DFT results

Compound & Space group & System & Method & Mean atomic volume [A^3/atom] & observed \\
\hline
SnS$_{3}$ & No. 2 & - & r2SCAN+rVV10 & 25.2 & - \\
nickel(II) stannate & No. 148 & - & r2SCAN+U & 11.2 & - \\
MgAl(PO4)F2 & Pna21 & - & r2SCAN meta-GGA & 9.8 & - \\
Cu3NbO4 & I-42m & - & r2SCAN meta-GGA & 12.4 & - \\
magnesium metasilicate & No. 67 & - & r2SCAN meta-GGA & 13.9 & MgSiO3 (Pbca): volume 10.40 Å³/atom (diffraction) \\
boron orthophosphate & No. 7 & - & r2SCAN0 & 10.3 & BPO4 (P3121): volume 9.48 Å³/atom (diffraction) \\
Ru$_{3}$Mn & No. 194 & - & r2SCAN meta-GGA & 13.5 & - \\
Sn$_{4}$Pd$_{4}$Co$_{3}$ZrSc$_{3}$ & No. 160 & - & r2SCAN meta-GGA & 17.4 & - \\
Fe$_{2}$CrV$_{3}$ & No. 164 & - & r2SCAN meta-GGA & 12.8 & - \\
Fe$_{7}$Co$_{3}$ZnGeO$_{16}$ & No. 1 & - & r2SCAN+U & 10.6 & - \\
Co2Pd & P-3m1 & - & r2SCAN meta-GGA & 12.3 & - \\
Mn$_{3}$As$_{2}$ & No. 164 & - & r2SCAN meta-GGA & 18.6 & - \\
Al$_{2}$CuNi$_{3}$Ta$_{2}$ & No. 224 & - & r2SCAN meta-GGA & 13.2 & - \\
NbAgSiS$_{4}$ & No. 51 & - & r2SCAN+rVV10 & 19.4 & - \\
Rh$_{3}$MnSb$_{4}$ & No. 10 & - & r2SCAN+rVV10 & 19.8 & - \\
Mg2VO3 & Cm & - & r2SCAN+U & 9.6 & - \\
In$_{2}$TiGe & No. 63 & - & r2SCAN meta-GGA & 21.8 & - \\
RbBaHgSb & P4/nmm & - & r2SCAN meta-GGA & 39.3 & - \\
InCoLaO$_{5}$ & No. 55 & - & r2SCAN+U & 12.8 & - \\
CuSiS & No. 164 & NM calculation & r2SCAN meta-GGA & 17.8 & - \\
WSiO$_{4}$ & No. 12 & - & r2SCAN meta-GGA & 9.4 & - \\
NbNi & Pmc21 & no spin & r2SCAN meta-GGA & 14.0 & - \\
ZrAs$_{2}$Se$_{5}$ & No. 187 & - & r2SCAN+rVV10 & 24.0 & - \\
Ta$_{4}$Si$_{3}$ & No. 62 & - & r2SCAN meta-GGA & 15.6 & - \\